{"compound": "rock-salt calcium selenide", "system": "at 0.5 gigapascals", "measured": "CaSe (Fm-3m) at ambient pressure: highest zone-centre phonon = 168 cm⁻¹ (single crystal, infrared reflection)", "method": "SevenNet-0 (machine-learned potential)", "remark": "without LO-TO splitting", "maximum zone-center phonon frequency (no LO-TO splitting) [cm^-1]": 151}
{"compound": "trigonal CuAgCl2", "space_group": "P3m1", "system": "same cell size and shape as AgCuBr2", "method": "PBEsol", "remark": "without LO-TO splitting", "maximum zone-center phonon frequency (no LO-TO splitting) [cm^-1]": 203}
{"compound": "tetragonal TlAg", "space_group": "P4/mmm", "method": "r2SCAN", "remark": "doubtful: it relaxed to a cell whose proportions differ from the given one's by over 8%; without LO-TO splitting", "maximum zone-center phonon frequency (no LO-TO splitting) [cm^-1]": 86}
{"compound": "rock-salt SrO", "space_group": "Fm-3m", "system": "at 5 GPa", "measured": "SrO (Fm-3m) at ambient pressure: highest zone-centre phonon = 224.2 cm⁻¹ (TO mode)", "method": "SevenNet-0+D3(BJ) (machine-learned potential)", "remark": "without LO-TO splitting", "maximum zone-center phonon frequency (no LO-TO splitting) [cm^-1]": 239}
{"compound": "tetragonal SiO2 (silicon dioxide)", "space_group": "I4_1/amd", "system": "-2.4% strain along [100], no Poisson relaxation", "measured": "unstrained SiO2 (rutile (stishovite), P42/mnm): highest zone-centre phonon = 967 cm⁻¹ (Raman scattering)", "method": "BKS (force field)", "remark": "without LO-TO splitting", "maximum zone-center phonon frequency (no LO-TO splitting) [cm^-1]": 1080}
{"compound": "HfZrSe4", "space_group": "P-4m2", "method": "PBEsol", "remark": "without LO-TO splitting", "maximum zone-center phonon frequency (no LO-TO splitting) [cm^-1]": 231}
{"compound": "L12 Al3Lu", "method": "MACE-MPA-0 (machine-learned potential)", "remark": "without LO-TO splitting", "maximum zone-center phonon frequency (no LO-TO splitting) [cm^-1]": 267}
{"compound": "tetragonal IrBa2O4", "space_group": "I4/mmm", "system": "+3% strain along [100], no Poisson relaxation", "method": "LDA", "remark": "without LO-TO splitting", "maximum zone-center phonon frequency (no LO-TO splitting) [cm^-1]": 618}
{"compound": "monoclinic TiZrSi2", "space_group": "P2_1/m", "method": "PET-OMat-S (machine-learned potential)", "remark": "without LO-TO splitting", "maximum zone-center phonon frequency (no LO-TO splitting) [cm^-1]": 409}
{"compound": "tetragonal Si3C", "space_group": "P-4m2", "system": "+3.6% biaxial strain in (001), no Poisson relaxation", "method": "PBEsol", "remark": "without LO-TO splitting", "maximum zone-center phonon frequency (no LO-TO splitting) [cm^-1]": 578}
{"compound": "TlSe-type thallium indium disulfide", "method": "r2SCAN", "remark": "without LO-TO splitting", "maximum zone-center phonon frequency (no LO-TO splitting) [cm^-1]": 337}
{"compound": "rhombohedral Lu2YNdO6", "space_group": "R32", "method": "SevenNet-l3i5+D3(BJ) (machine-learned potential)", "remark": "without LO-TO splitting", "maximum zone-center phonon frequency (no LO-TO splitting) [cm^-1]": 663}
{"compound": "tetragonal AlTiC2", "space_group": "P4/mmm", "method": "PET-OMAD-S (machine-learned potential)", "remark": "without LO-TO splitting", "maximum zone-center phonon frequency (no LO-TO splitting) [cm^-1]": 657}
{"compound": "cubic GeTiO3", "space_group": "Pm-3m", "method": "PBEsol", "remark": "without LO-TO splitting", "maximum zone-center phonon frequency (no LO-TO splitting) [cm^-1]": 584}
{"compound": "cubic BiCuLi2", "space_group": "Fm-3m", "system": "at 12 gigapascals", "method": "PET-MAD-S 1.6 (machine-learned potential)", "remark": "without LO-TO splitting", "maximum zone-center phonon frequency (no LO-TO splitting) [cm^-1]": 425}
{"compound": "tetragonal GaCd2CuS4", "space_group": "I-42m", "system": "biaxial ε∥ = -1.2%, (100) plane", "method": "PET-MAD-S 1.6 (machine-learned potential)", "remark": "without LO-TO splitting", "maximum zone-center phonon frequency (no LO-TO splitting) [cm^-1]": 331}